Calculated properties

Q: What does hybrid DFT (HSE06) give for AlB2-type HfB2?
A: The single-crystal elastic constant C33 is 480.8 GPa, the single-crystal elastic constant C44 is 278.4 GPa, the Hill-averaged Poisson ratio is 0.125, the longitudinal wave speed cL in a polycrystal is 7.371 km s⁻¹, the polycrystalline transverse sound velocity is 4.827 km s⁻¹ and the Debye temperature from elastic constants is 734.1 K.
In experiments on HfB2 (P6/mmm), the Poisson's ratio is 0.12 (polycrystal) and the Debye temperature is 499 K (calorimetric, low-temperature heat capacity).